Simulation summary

With r2SCAN meta-GGA, we obtain for rock-salt silver monochloride in #225 an atomic volume of 21.3 Å³/atom. In the lab, AgCl (Fm-3m) shows a volume of 21.33 Å³/atom (diffraction).

Calculations on WVO4 in Pnc2 with RPBE (remark: doubtful) yield an atomic volume of 11.2 Å³/atom.

Calculations on CdZn3SeSTe2 in Cm with PET-OMat-S (machine-learned potential) yield an atomic volume of 27.1 Å³/atom.

With AM05, we obtain for SnAsO₃ in #225 an atomic volume of 12.2 Å³/atom.

With DFT (PBEsol), we obtain for W₃Ta₃N₄ in #99 an atomic volume of 11.5 Å³/atom.

Calculations on Zr₂AlAuO₆ in #25 (at 5 GPa) with DFT (PBEsol) yield an atomic volume of 12.7 Å³/atom.

With SevenNet-l3i5 (machine-learned potential), we obtain for Fe₃Na₃GeO₈ in #10 an atomic volume of 11.6 Å³/atom.

With DFT-LDA, we obtain for ordered Sb₂S₁.₅Te₁.₅ in #12 (-1.2% uniaxial strain along [001]) an atomic volume of 27.8 Å³/atom.

With r2SCAN meta-GGA, we obtain for rock-salt scandium(III) nitride an atomic volume of 11.4 Å³/atom. As measured, it has a volume of 10.94 Å³/atom (diffraction).

Calculations on SnGeSeTe in #160 (-0.5% biaxial strain in the (11-20) plane) with PET-OMat-S (machine-learned potential) yield an atomic volume of 28.3 Å³/atom.

Calculations on AlIn₂As₂P in #156 (at 3 GPa) with DFT (PBEsol) yield an atomic volume of 24.4 Å³/atom.

Calculations on NaKO in #216 (at 5 GPa) with DFT (PBE) yield an atomic volume of 16.9 Å³/atom.

Calculations on Cr₂MoTiC₂ in #99 with SevenNet-0 (machine-learned potential) yield an atomic volume of 10.8 Å³/atom.

Calculations on GaAlAsSb in Pm with SevenNet-0 (machine-learned potential) yield an atomic volume of 26.7 Å³/atom.

Calculations on SnCdCu₂O₄ in #164 (+1.6% biaxial strain in the (11-20) plane) with MACE-MPA-0 (machine-learned potential) yield an atomic volume of 15.2 Å³/atom.

With r2SCAN meta-GGA, we obtain for RuLaSr₂O₆ in #148 (remark: not the ground state) an atomic volume of 14.8 Å³/atom.

With PBE+U, we obtain for MnLiF₄ in #60 an atomic volume of 11.1 Å³/atom.

Calculations on WTiTe₈ in #89 (-1.2% biaxial strain in the (001) plane) with DFT (PBEsol) yield an atomic volume of 27.4 Å³/atom.

With DFT (PBEsol), we obtain for cubic NaGeI₃ an atomic volume of 38.1 Å³/atom.

With MACE-MPA-0 (machine-learned potential), we obtain for Cd₃Hf in #139 an atomic volume of 21.2 Å³/atom.

Calculations on CuSc₂S₃Se in #187 (+1.5% uniaxial strain along [11-20]) with DFT-LDA yield an atomic volume of 20.1 Å³/atom.

Calculations on WSiC2 in P63mc (-3% biaxial strain in the (0001) plane) with DFT (PBE) yield an atomic volume of 11.2 Å³/atom.

Calculations on elemental ruthenium in #229 (at 4 GPa) with DFT (PBEsol) yield an atomic volume of 13.6 Å³/atom. In the lab, Ru (P63/mmc) at ambient pressure shows a volume of 13.57 Å³/atom (diffraction).

With r2SCAN meta-GGA, we obtain for Ag₂Cl₃ in #167 an atomic volume of 22.9 Å³/atom.

Calculations on MoW₂S₆O₃ in #65 with DFT (PBE) yield an atomic volume of 23.0 Å³/atom.

Calculations on CaNa₂OF₂ in #123 (-0.5% uniaxial strain along [001]) with DFT (PBE) yield an atomic volume of 16.9 Å³/atom.

Calculations on ordered W₀.₇₅Mo₀.₂₅S₂ in #44 (-2% biaxial strain in the (010) plane) with PBE+D3(BJ) yield an atomic volume of 16.8 Å³/atom.

With DFT (PBEsol), we obtain for CaCu5-type Ni₅Y (+3% biaxial strain in the (0001) plane) an atomic volume of 13.5 Å³/atom. Experiment gives unstrained Ni5Y (P6/mmm) a volume of 13.65 Å³/atom (diffraction).

With PET-MAD-S 1.6 (machine-learned potential), we obtain for 15R-carborundum an atomic volume of 10.4 Å³/atom. Measurements on SiC (P3m1) find a volume of 10.33 Å³/atom (diffraction).

Calculations on BiAuSe₂ in #156 with DFT (PBE) yield an atomic volume of 31.7 Å³/atom.

With DFT (PBEsol), we obtain for FeMoPBi in #156 an atomic volume of 16.2 Å³/atom.

With DFT (PBE), we obtain for ordered PbS₀.₅Se₀.₅ in #25 an atomic volume of 28.8 Å³/atom.